- CaPd3Ge (Imma): PBEsol atomic volume 17.8 Å3/atom
- tetragonal BeGa₂Te₄ (#82), (001) plane strained biaxially by +2%: r2SCAN atomic volume 29.6 Å3/atom
- trigonal Li₂NbF₆ (#162): SCAN+rVV10 atomic volume 10.4 Å3/atom; vs measured: volume 10.95 Å³/atom (diffraction)
- TiC (P63/mmc), at 2 GPa: MEAM (force field) atomic volume 11.0 Å3/atom; vs measured: TiC (Fm-3m) at ambient pressure: volume 10.13 Å³/atom (diffraction)
- Mg4SSe2Te (I-42m): SCAN+rVV10 atomic volume 26.6 Å3/atom
- monoclinic C₆H₁₀S₂ (#14), (001) plane strained biaxially by -0.75%: r2SCAN+rVV10 atomic volume 10.3 Å3/atom
- rhombohedral PtCu₆ (#148): GFN1-xTB (tight binding) atomic volume 14.3 Å3/atom
- orthorhombic Bi₂GeO₅ (#36), (100) plane strained biaxially by +2%: r2SCAN atomic volume 15.0 Å3/atom; vs measured: unstrained Bi2GeO5 (Cmc21): volume 14.46 Å³/atom (diffraction)